First-principles data

PBE0 gives stibnite (antimony(III) sulfide) (remark: the highest polar mode's) a TO phonon frequency at Γ of 363 1/cm.
rVV10 gives rocksalt strontium monotelluride (Fm-3m) a volume of 38 A^3/atom.
In experiments on ZnAs (Pbca), the band gap is 0.9 eV (diffuse reflectance). QSGW gives orthorhombic zinc monoarsenide (at the r²SCAN equilibrium geometry) a calculated band gap Eg of 1.0 eV.
In experiments on AgNbO3 (Pbcm), the optical gap is 2.8 eV (roughly, at an unstated temperature, by optical absorption, on a polycrystal). DD-r2SCANH with spin-orbit coupling predicts that orthorhombic silver niobium oxide (Pbcm) (at the r²SCAN equilibrium geometry) has a calculated band gap Eg of 3.4 eV.
rVV10 gives α-silver orthovanadate a calculated band gap Eg of 0.8 eV.
In the lab, CaF2 (Fm-3m) shows a formation enthalpy of -290.3 kcal/mol. RPA predicts that calcium difluoride (Fm-3m) (at the r²SCAN equilibrium geometry) has a ΔEf of -4.2 eV atom⁻¹.
r2SCANh predicts that K3NaSn3Se8 (P4/nbm) has a unit-cell edge length a of 8.230 Å and a cell length c of 13.773 Å.
vdW-DF-cx gives tungsten oxide tetrafluoride (P-1) a unit-cell edge length a of 5.282 Å, a lattice parameter b of 8.794 Å, a cell length c of 8.830 Å, a unit-cell parameter α of 112.07 deg, a β of 92.66 deg and a unit-cell parameter γ of 92.74 deg.
Experiment gives Ba2YInSe5 (Cmc21) a band gap of 2.31 eV (powder, diffuse reflectance). G0W0@r2SCAN predicts that Ba2YInSe5 (Cmc21) (cell and ions relaxed in r2SCAN+rVV10) has a calculated band gap Eg of 2.5 eV.
Experimentally, CuS (P63/mmc) has a = 3.792, c = 16.34 Å (covellite, 298 K, X-ray diffraction). BLYP predicts that covellite cupric sulfide (P63/mmc) has a unit-cell edge length a of 3.886 Å and a cell length c of 16.974 Å.
r2SCAN, corrected for spin-orbit coupling predicts that rhombohedral caesium germanium iodide has a ΔEf of -0.9 eV atom⁻¹.
In experiments on CuInTe2 (I-42d), the band gap is 0.95 eV. r2SCAN0 gives CuInTe2 (I-42d) (on the r2SCAN+rVV10 structure) a calculated smallest direct band-gap energy Eg,dir of 1.85 eV.
When Na2MoO4 (Fd-3m) is measured, a = 9.108 Å (spinel, 298 K). LDA predicts that disodium molybdate (Fd-3m) has a unit-cell edge length a of 8.908 Å.
Measurements on ScPd (Pm-3m) find a volume of 17.69 Å³/atom (diffraction). PBE gives CsCl-type ScPd a volume of 18 A^3/atom.
vdW-DF3-opt2 predicts that rubidium iron molybdate (P-3m1) has a calculated smallest direct band-gap energy Eg,dir of 1.10 eV.
In the lab, CdMoTeO6 (P-421m) shows a volume of 14.07 Å³/atom (293 K, diffraction). PBE0 predicts that cadmium telluromolybdate (P-421m) has a volume of 14 A^3/atom.